Calculated properties

monoclinic Pt2Co3Ni2Al7 (P2/m), applied [010]–[100] shear of +4.5% by PBEsol+DMFT => computed energy gap 0.00 eV
γ-manganese monosulfide (P63mc), up-up-down-down spin configuration by r²SCAN => computed energy gap 1.58 eV
trigonal Ni2Cu2In5Bi (P3m1), at the lattice parameters of Ni2Ag2In5Bi by SG4 => computed energy gap 0.00 eV
orthorhombic MoCo5 (Cmmm), (100) plane strained biaxially by -3% by BEEF-vdW => computed energy gap 0.00 eV
trigonal niobium subcarbide (Nb2C) (P-3m1), applied [1-100]–[11-20] shear of +3.6% by HSE => computed energy gap 0.00 eV [experimental value: unstrained NbC0.5 (alloy, orthorhombic): band gap 0 eV (a metal, no gap)]
trigonal ordered CdSe0.25Te0.75 (P3m1), at the lattice parameters of Cd4STe3 by HSE12 => computed energy gap 1.55 eV
rhombohedral Ca2MnBr6 (R-3) by HSE => computed energy gap 4.96 eV
tetragonal ScZrRuIn (P4mm) by AM05 => computed energy gap 0.00 eV
tetragonal LiZn2AlSe4 (I-4) by HSE => computed energy gap 3.02 eV
tetragonal MgZn2O3 (I-4m2), (110) plane strained biaxially by +2% by GGA-PBEsol => computed energy gap 1.27 eV [experimental value: MgZn2O3 (alloy, P63mc): band gap 3.99 eV (film, optical transmission)]
monoclinic Sr2CPNIBr (Pm) by r²SCAN => computed energy gap 3.17 eV
rhombohedral Cd2Hg5S4Se3 (R3m) by HSE => computed energy gap 0.37 eV